First-principles data

Crystal  Space group  System  Method  Remark  Result  experiment
BaSbO3  R-3  -1.5% biaxial strain in the (11-20) plane  MS2  -  calculated Eg^dir 1.981 eV  unstrained BaSbO3 (breathing-distorted cubic perovskite, Fm-3m): smallest direct gap 2.54 eV (powder, 300 K, diffuse reflectance spectroscopy)
GaAl4SbAs4  Imm2  at 6 GPa  optB88-vdW  -  calculated Eg^dir 0.849 eV  -
tetragonal Cu₂ZnSnS₄  I-42m, tetragonal  +2.25% uniaxial strain along [100]  HSE06 hybrid DFT  -  calculated VBM–CBM gap 1.2 eV  -
cubic SrAg₅  F-43m, cubic  at 0.5 GPa  HSE06 hybrid DFT  doubtful  density of electronic states g(E) within roughly 0.2 eV on either side of the Fermi level 0.399 states/eV per atom  -
AuAg3  I4/mmm  -3% biaxial strain in the (001) plane, other dimensions held  MACE-MPA-0 (machine-learned potential)  without LO-TO splitting  highest Γ-point phonon frequency 169 1/cm  -
orthorhombic W₂TaAl₃  Cmmm, orthorhombic  -  HSE06 hybrid DFT  -  lowest zone-centre optic mode frequency (negative when imaginary) 81.55 1/cm  -
trigonal In₂Al₂AsBi₃  P3m1, trigonal  -  PET-MAD-S 1.6+D3(BJ) (machine-learned potential)  -  lowest zone-centre optic mode frequency (negative when imaginary) 25.03 1/cm  -
monoclinic Cs₂Mg₂CuAgSe₄  C2/m, monoclinic  -  r2SCAN meta-GGA  doubtful  electron effective mass 0.41 m0  -
Sn3Si7  Imm2  -  PET-MAD-S 1.6 (machine-learned potential)  -  volume per atom 24 Å³ per atom  -
orthorhombic Co₅Pt  Cmmm, orthorhombic  -  DFT-LDA  -  net magnetic moment μ 1.4 Bohr magnetons per atom  -
monoclinic Nb₃SeTe₈  C2/m, monoclinic  -  rVV10  -  density of electronic states g(E) within roughly 0.4 eV on either side of the Fermi level 0.725 states/eV per atom; Hill-averaged shear modulus GH 16.92 GPa; E_Hill 44.09 GPa; VRH Poisson's ratio 0.303  -
orthorhombic Zr₂AuGa  Cmmm, orthorhombic  -  HSE06 hybrid DFT  -  calculated VBM–CBM gap 0.0 eV  -
tetragonal RaAuTeF  P4/nmm, tetragonal  -  HSE12s  -  calculated VBM–CBM gap 1.4 eV  -
orthorhombic Mg₄HgSe₂Te₃  Imm2, orthorhombic  on the lattice of Mg4MnSe2Te3  r2SCAN meta-GGA  -  lowest zone-centre optic mode frequency (negative when imaginary) 20.22 1/cm  -
Cd5S3Te2  Imm2  -  BEEF-vdW  -  calculated VBM–CBM gap 0.2 eV  CdS0.6Te0.4 (alloy): optical gap 1.54 eV (film, direct allowed transition, Tauc plot)
trigonal TiMoSSe₃  P3m1, trigonal  -0.8% biaxial strain in the (0001) plane  vdW-DF3-opt2  -  volume per atom 20 Å³ per atom  -
orthorhombic Rb₂AuCl  Cmcm, orthorhombic  -  PET-MAD-S 1.6 (machine-learned potential)  -  lowest zone-centre optic mode frequency (negative when imaginary) 24.69 1/cm  -
rhombohedral Nb₂Ti₃Mn  R-3m, rhombohedral  -  SevenNet-l3i5 (machine-learned potential)  doubtful: it relaxed to a cell whose proportions differ from the given one's by over 8%  C44 29.14 GPa; VRH Poisson's ratio 0.403; longitudinal sound speed in the polycrystalline material 5.227 km/s; isotropic aggregate VS 2.108 km/s; elastic-constant Debye temperature TD 282.0 K  -
tetragonal NbRuSi₂  P4/nmm, tetragonal  -  optB86b-vdW  doubtful: it includes the strain energy of another functional's geometry  formation enthalpy -0.4 eV/atom  -
cubic Tl₂CdZnF₆  Fm-3m, cubic  -  DFT (PBEsol)  -  bulk modulus B0 75 GPa  -
orthorhombic CaO₂  Cmcm, orthorhombic  -3% biaxial strain in the (001) plane  DFT (PBEsol)  -  strain energy Es 15.46 meV per atom; average of the two in-plane principal stresses (tension taken as positive) -6.037 GPa  -
rock-salt PbSe  Fm-3m  +3.6% shear strain between [001] and [110]  mTASK  -  calculated Eg^dir 1.436 eV  unstrained PbSe (rocksalt, Fm-3m): smallest direct gap 0.29 eV (300 K)
orthorhombic AgAlTe₂  Pmn2₁, orthorhombic  +0.8% biaxial strain in the (100) plane  r2SCAN meta-GGA  -  lowest zone-centre optic mode frequency (negative when imaginary) 22.52 1/cm  -
double perovskite Ba₂MgTeO₆  -  -  DFT (PBEsol)  -  elastic-constant Debye temperature TD 487.6 K  -
trigonal Sc₅YO₉  P31m, trigonal  -  r2SCAN meta-GGA  -  volume per atom 11 Å³ per atom  -
tetragonal Ag₃Pd  I4/mmm, tetragonal  -  DFT (PBEsol)  without LO-TO splitting  highest Γ-point phonon frequency 194 1/cm  -
trigonal NiRe₂O₈  P-3m1, trigonal  +3% biaxial strain in the (0001) plane  r2SCAN+rVV10  -  largest single-site spin moment (m_max) 1.724 Bohr magnetons; strain energy Es 7.698 meV per atom; average of the two in-plane principal stresses (tension taken as positive) 2.682 GPa  -
SnZnSe2  Cm  -  DSH  -  calculated Eg^dir 2.315 eV  -
tetragonal Ti₂Au  I4/mmm, tetragonal  -  DFT (PBEsol)  -  formation enthalpy -0.4 eV/atom  -
Y2Sc2Se3S  Pm  -3% biaxial strain in the (001) plane  HISS  -  volume per atom 21 Å³ per atom  -
rhombohedral Pb₅SSeTe₃  R3m, rhombohedral  -  MS1  -  formation enthalpy -0.4 eV/atom  -
rhombohedral Cd₃Hg₂S₅  R3m, rhombohedral  -1% uniaxial strain along [0001]  r2SCAN meta-GGA  -  strain energy Es 0.509 meV per atom; longitudinal stress in uniaxial tension (+) or compression (−) -0.633 GPa  -